PET-OMat-S (machine-learned potential) gives Li₅TlIn (R3m, no. 160) a mean atomic volume of 18.7 Å3/atom. Measurements on AlN (P63mc) find an electron affinity of 1.9 eV. revPBE predicts that the (11-20) face of AlN (6.2-Å-thick slab) has an E_vac − E_CBM of 2.82 eV. revTPSS predicts that a neutral Nb vacancy in TaNbC2 (P4/mmm) (32-atom cell) has a density of states within about 0.4 eV of the Fermi energy of 0.322 states/eV per atom. Experimentally, PbS0.5Se0.5 (alloy, Fm-3m) has a band gap of 0.33 eV (300 K). optB86b-vdW gives Pb2SSe (R-3m) a calculated largest gap near E_F of 0.260 eV and a calculated energy of the lowest unoccupied state relative to the highest occupied state of 0.260 eV. In the lab, TiO2 (rutile, P42/mnm) shows an electron affinity of 4 eV (single crystal, derived from Au barrier height, assuming effective mass 9 m0, Au Schottky barrier). GGA-PBE gives the (100) face of TiO₂(B) (C2/m, no. 12) (11.6-Å-thick slab) an E_vac − E_CBM of 4.45 eV. GGA-PBEsol gives the (11-20) surface of Si2GeSn (P3m1) (4.1 Å film, hydrogen-capped) a slab thickness between the outermost non-H nuclei of 2.099 Å and a minimum interatomic distance excluding H atoms of 2.353 Å. GGA-PBEsol gives the (010) face of Cu₂PdSn (P2₁/m, no. 11) (4.4-Å-thick slab) a density of states within about 0.2 eV of the Fermi energy of 0.526 states/eV per atom. GGA-PBEsol predicts that CsRbTl2Cl6 (F-43m) has a harmonic average of the effective mass of holes over crystal directions of 0.574 m_0 and a highest phonon frequency at q = 0 for the cell used in the calculation of 224.0 cm^-1. As measured, CaMoO4 (I41/a) has a = 5.224, c = 11.428 Å (298 K, diffraction) and a density of 4.35 g/cm³ (tetragonal, 298 K). LDA predicts that CaMoO4 (I41/a) has a lattice constant a of 5.135 Å, a cell length c of 11.06 Å, a ρ of 4.555 g/cm^3, an average nearest-neighbour interatomic distance of 1.872 Å and a minimum atomic pair distance r_min of 1.771 Å. PBE+D3(BJ) gives a P-for-Se substitution in WSeTe (P6₃mc, no. 186) (1 out of 8) a substitution energy E_sub of 0.94 eV. GGA-PBE gives a neutral Si-on-Ge antisite (site 1 of 3) in TaSi₅Ge₆ (P-4m2, no. 115) (supercell size: 24 atoms) a density of states within about 0.4 eV of the Fermi energy of 0.326 states/eV per atom. GGA-PBE predicts that a Ga-for-Ge substitution (next to 3 Ge and 1 Sn) in SnGe₂C (R3m, no. 160) (1 out of 14) (remark: doubtful: it includes the strain energy of another functional's geometry) has a substitution energy E_sub of 0.09 eV. WC gives ordered LaMg₂.₅Cd₁.₅ (C222, no. 21) a density of states within about 0.4 eV of the Fermi energy of 0.729 states/eV per atom. PET-OMat-S (machine-learned potential) predicts that the (111) face of vacancy-ordered double perovskite Cs₂SnCl₆ (6.0-Å-thick slab) has a surface formation energy of 0.05 J/m2. Measurements on In2Ge2O7 (C2/m) find a volume of 12.73 Å³/atom (300 K, diffraction). SevenNet-l3i5+D3(BJ) (machine-learned potential) predicts that thortveitite-type In₂Ge₂O₇ (C2/m, no. 12) has a mean atomic volume of 13.3 Å3/atom. GGA-PBEsol gives a (0001) thin film of TaSi₂ (thickness: approx. 9 Å) a lattice constant a of 4.769 Å, a unit cell dimension b of 8.260 Å, an average nearest-neighbour interatomic distance of 2.577 Å and a thickness between the outermost atoms of 6.718 Å. Stillinger-Weber (force field) predicts that ordered CdS₀.₂₅Te₀.₇₅ (Pmm2, no. 25) has a bulk modulus B of 46 GPa. r2SCAN+D3(BJ) predicts that a Ti-for-Hf substitution in HfTaTe₄ (P-3m1, no. 164) (1 out of 4) has a lattice constant a of 3.802 Å, a cell length c of 13.57 Å, an avg. dopant–NN distance (6 neighbors) of 2.786 Å and a change in average atomic volume of -1.415 %. WC gives a substitutional Au dopant in Pt (1 out of 27) (remark: doubtful) a density of states within about 0.4 eV of the Fermi energy of 1.456 states/eV per atom. Experiment gives ZrN (Fm-3m) a formation enthalpy of -87 kcal/mol (298 K). GGA-PBE predicts that ZrN (P63/mmc) has an enthalpy of formation of -1.71 eV per atom. AM05 gives a P-for-C substitution in Si₃C (R-3m, no. 166) (1 out of 8) a density of states within about 0.4 eV of the Fermi energy of 0.183 states/eV per atom. PET-MAD-S 1.6 (machine-learned potential) predicts that a Li-for-Mg substitution in Mg₂Sc (P6₃/mmc, no. 194) (1 out of 16) has a substitution energy E_sub of 0.11 eV. LDA predicts that Ta₂MoWO₁₁ (R3m, no. 160) has a mean atomic volume of 14.8 Å3/atom. GGA-PBE predicts that the (0001) face of AlP (R-3m, no. 166) (13.2-Å-thick slab) has an average nearest-neighbour interatomic distance of 2.358 Å, a slab thickness d between the centres of the outermost atoms of 10.63 Å and a minimum atomic pair distance r_min of 2.320 Å.